Simulation summary

According to r2SCAN, rhombohedral molybdenum diboride has a volume per atom of 9.1 Å3/atom. When MoB2 (P6/mmm) is measured, the volume is 8.36 Å³/atom (diffraction).
At the HSE06 level, CoPtSi4 (R-3m) shows a volume per atom of 14.0 Å3/atom.
At the MACE-MPA-0 (machine-learned potential) level, Ir2CoNi (C2/m) (+1.5% uniaxial strain parallel to [100]) shows a volume per atom of 13.1 Å3/atom.
At the r2SCAN level, Cs5AgCl4 (I4/mmm) shows a volume per atom of 44.9 Å3/atom.
At the r2SCAN level, Sc4La3BiO12 (P1) shows a volume per atom of 13.5 Å3/atom.
At the r2SCAN level, Na4Au2PAs (Amm2) shows a volume per atom of 21.9 Å3/atom.
At the PET-OMat-S (machine-learned potential) level, YPdP (P63/mmc) shows a volume per atom of 19.0 Å3/atom.
According to mBEEF, TiAg2Al (Fm-3m) has a volume per atom of 16.3 Å3/atom.
At the PBEsol level, CaSn2 (P-3m1) (+1.5% uniaxial strain parallel to [11-20]) shows a volume per atom of 29.4 Å3/atom.
According to r2SCAN, ScZn2Al (P4/mmm) has a volume per atom of 16.6 Å3/atom.
At the rVV10 level, As2Se3 (arsenic selenide) (C2/m) (+1.5% uniaxial strain parallel to [100]) shows a volume per atom of 25.3 Å3/atom. Experimentally, unstrained As2Se3 (C2/m) has a volume of 23.13 Å³/atom (diffraction).
At the PBEsol level, PtIn2 (I4/mcm) shows a volume per atom of 20.1 Å3/atom. When PtIn2 (Fm-3m) is measured, the volume is 21.48 Å³/atom (diffraction).
According to optB86b-vdW, Sc2C (discandium carbide) (Pnnm) has a volume per atom of 16.7 Å3/atom.
At the r2SCAN level, CaB2O4 (calcium metaborate) (Cccm) shows a volume per atom of 9.6 Å3/atom. In experiments on CaB2O4 (Pccn), the volume is 10.35 Å³/atom (diffraction).
At the PET-OMat-S (machine-learned potential) level, WPt2Cu (P4/mmm) shows a volume per atom of 14.7 Å3/atom.
According to HSE06+D3, ZrS2 (zirconium(IV) sulfide) (P63mc) has a volume per atom of 23.4 Å3/atom.
According to SevenNet-l3i5 (machine-learned potential), Nb2V3Fe (R-3m) (under biaxial strain of -1.5% in the (0001) plane) has a volume per atom of 14.5 Å3/atom.
According to MS0, Ba2SbZnN (P4/mmm) has a volume per atom of 28.6 Å3/atom.
At the r2SCAN level, AlSnSeS (Ima2) shows a volume per atom of 25.2 Å3/atom.
At the PBEsol level, NaSr2AcTe3Se (Pm) shows a volume per atom of 34.1 Å3/atom.
At the PBEsol level, ZnIn2SnN4 (I-4) shows a volume per atom of 14.4 Å3/atom.
According to PET-OMat-S+D3(BJ) (machine-learned potential), Li6SbAs (P4/mmm) has a volume per atom of 14.6 Å3/atom.
According to PBEsol, Hf3VAl2C2 (P3m1) has a volume per atom of 15.1 Å3/atom.
At the LAK level, La2PdCuGe2 (P-6m2) shows a volume per atom of 23.7 Å3/atom.